r2SCAN+rVV10 gives the (021) surface of Sc3BO6 in Cmc21 a surface energy of 1.29 J/m². r2SCAN predicts that the (131) facet of lanthanum magnesium oxide (La2MgO4) in Cmce has a surface energy of 1.14 J/m². r2SCAN predicts that the (201) facet of intermetallic YMg4Pd in Pmma has a surface energy of 1.00 J/m². r2SCAN+rVV10 gives the (001) facet of intermetallic TaRu2 in Pnma a surface energy of 3.25 J/m². r2SCAN gives dysprosium manganese oxide (DyMn2O6) in P-31m (remark: 4f moments left out) a largest atomic moment of 2.29 μB, a magnetisation of 0.58 T, a size of the spin polarisation at Fermi level of 100 % and a lead of parallel spins over the best other order of 13 meV per magnetic atom. r2SCAN gives aluminum tin oxide (Al2SnO4) in Ama2 a shear modulus of 35 GPa and a Young's modulus of 90 GPa. PBEsol, with independent particles gives intermetallic ScNiAl2 in Cmcm (gap: HSE06, wavelength: 365, period: 100, width: 30, height: 150) a film's refractive index n at 365 nm of 2.47 and a film's extinction coefficient k at 365 nm of 2.35. r2SCAN gives the (401) surface of Sr5Al6 in C2/m a surface energy of 0.60 J/m². In the lab, ClLi (NaCl structure, Fm-3m) shows a band gap of 9.4 eV. GW (G0W0 from r2SCAN) gives wurtzite ClLi (start: r²SCAN) a theoretical band gap of 9.38 eV. As measured, As2SnZn (I-42d) has a band gap of 0.67 eV. r2SCAN+rVV10 gives chalcopyrite As2SnZn a theoretical band gap of 0.38 eV. time-dependent LDA predicts that potassium lithium iridium oxide (K3LiIrO4) in C2/c has a main peak of electron energy loss by TDDFT of 30.3 eV. r2SCAN+rVV10 gives intermetallic Ba2MgIn3 in Cm a density of 5.50 g/cm³, an energy above competing phases of 3 meV/atom, a cohesive energy of 2.91 eV/atom and a states at Fermi level of 0.47 per eV per atom. the Boltzmann equation for a metal (on r2SCAN's electron-phonon coupling, with PBEsol's spin-orbit correction) gives tantalum germanide (TaGe2) in P6222 a mean free path of electrons at 300 K in r2SCAN, with any correction for spin-orbit coupling of 5.5 nm, a phonon-limited resistivity at 300 K in r2SCAN, with any correction for spin-orbit coupling of 43.52 μΩ cm, a resistivity at 300 K of a square wire 8 nm wide in r2SCAN, with any correction for spin-orbit coupling of 56.6 μΩ cm, a Drude lifetime of the electrons at 300 K of 7.8 fs, a ratio of the highest to the lowest resistivity by direction in r2SCAN, with any correction for spin-orbit coupling of 1.08 and a phonon-limited resistivity at 300 K along the best direction in r2SCAN, with any correction for spin-orbit coupling of 41.33 μΩ cm. r2SCAN+rVV10 predicts that intermetallic LaSnBi in Cmcm has a width of the hyperbolic range of photon energy of 0.00 eV, a chroma C* of 3, a lightness L* of 74, a redness a* of 3, a yellowness b* of -1 and a least plasma energy over polarisations of 1.85 eV. r2SCAN+U predicts that lithium manganese oxide (Li5Mn6O12) in P1 has a volume of 9.6 Å³ per atom. r2SCAN predicts that gadolinium iridium germanide (GdIrGe) in Pnma has a largest atomic moment of 7.07 μB, a magnetisation of 0.00 T, a size of the spin polarisation at Fermi level of 0.00 % and a lead of parallel spins over the best other order of -6 meV per magnetic atom. r2SCAN gives LiC6 in P6/mmm a shear modulus of 126 GPa and a Young's modulus of 299 GPa. r2SCAN gives intermetallic TmZr2Pb in Cmcm a volume of 25.6 Å³ per atom. phonons alone in r2SCAN, at 300 K gives strontium rhodium silicide (Sr3Rh4Si4) in I-43m a mean free path of electrons at 300 K in r2SCAN, with any correction for spin-orbit coupling of 4.7 nm and a phonon-limited resistivity at 300 K of 81.54 μΩ cm. r2SCAN gives Sc4GaO in Cmcm a resistivity at 300 K of a square wire 8 nm wide in r2SCAN, with any correction for spin-orbit coupling of 103.6 μΩ cm, a Drude lifetime of the electrons at 300 K of 8.9 fs, a phonon-limited resistivity at 77 K by Ziman's formula in r2SCAN, with any correction for spin-orbit coupling of 16.55 μΩ cm, a plasma energy in r2SCAN of 2.36 eV, a rise of the phonon-limited resistivity with temperature at 300 K in r2SCAN, with any correction for spin-orbit coupling of 0.368 % per K and a ratio of the highest to the lowest resistivity by direction in r2SCAN, with any correction for spin-orbit coupling of 1.85. Experimentally, InS (Pnnm) has a smallest direct gap of 2.45 eV (single crystal, 290 K, electroreflectance). HSE06 gives InS in P63/mmc a theoretical least direct gap of 1.46 eV. the Boltzmann equation for a metal (r2SCAN, scaled by Ziman's formula, with PBEsol's spin-orbit correction) predicts that Au4In3Pb3 in P3m1 has a phonon-limited resistivity at 77 K by Ziman's formula in r2SCAN, with any correction for spin-orbit coupling of 7.07 μΩ cm. derived from AMSET without the carriers' screening of phonons (r2SCAN's bands fitted to HSE06's, with spin-orbit coupling), and from the phonons' Boltzmann equation (r2SCAN+U) predicts that calcium nickel oxide (Ca2Ni3O8) in C2/m has a peak figure of merit with electrons at 600 K for the lattice scaled from 300 K of 0.0435. r2SCAN predicts that the (115) facet of holmium platinum boride (Ho2Pt8B) in Amm2 has a surface energy of 1.40 J/m². r2SCAN predicts that scandium iridium oxide (Sc6Ir2O) in Fm-3m has a net moment of 0.00 μB per atom. r2SCAN+rVV10 predicts that Ga2Te5 in I4/m has a shear modulus of 21 GPa and a Young's modulus of 49 GPa. r2SCAN predicts that BaN6 in P21/m has an electronic permittivity by r2SCAN of 2.93. r2SCAN+rVV10 predicts that the (121) facet of orthorhombic AlHoO3 (remark: 4f levels left out) has an ionization potential of 6.74 eV. r2SCANh predicts that AsGePZn in I212121 has an energy of formation of -0.27 eV per atom. r2SCAN predicts that MnSb2O6 in P-31m has a shear modulus of 59 GPa and a Young's modulus of 155 GPa. strained cells' stresses (r2SCAN) gives ordered Mg0.5Cd0.5O in R-3m a longitudinal modulus, as AMSET was given it of 257 GPa. HSE06 with spin-orbit coupling where it matters, at 300 K predicts that HfSiO4 in I41/amd (carriers: holes) has a density-of-states mass of the holes in HSE06 of 3.36 mₑ.